Calculated properties

Crystal & Symmetry & Case & Theory & Cell volume per atom [Å3/atom] & experiment \\
\hline
Fe$_3$Co$_3$Pt$_2$ & Pmmm, #47 & uniaxially strained by +2.25% along [100] & MACE-MPA-0 (machine-learned potential) & 12.8 & - \\
Mg4SSeTe2 & P-42m & under biaxial strain of -0.5% in the (001) plane & MACE-MPA-0 (machine-learned potential) & 29.5 & - \\
W$_4$MnFeB$_4$ & P4/m, #83 & - & DFT (PBE) & 10.6 & - \\
indium (In) & I4$_1$/amd, #141 & - & DFT-LDA & 25.6 & In (I4/mmm): volume 26.14 Å³/atom (diffraction) \\
ordered GaSb$_{0.75}$As$_{0.25}$ & P$\bar{4}$3m, #215 & - & DFT (PBEsol) & 27.0 & - \\
Mg$_2$CdZn$_2$Se$_5$ & R3m, #160 & - & DFT (PBEsol) & 25.1 & - \\
vanadium pentoxide (V$_2$O$_5$) & I4/mmm, #139 & at 7.5 gigapascals & DFT (PBEsol) & 14.5 & V2O5 (Pmmn) at ambient pressure: volume 12.80 Å³/atom (292 K, diffraction) \\
RuCoNi2Si8 & P4mm & +0.5% biaxial strain in the (001) plane & PET-OMat-S (machine-learned potential) & 13.7 & - \\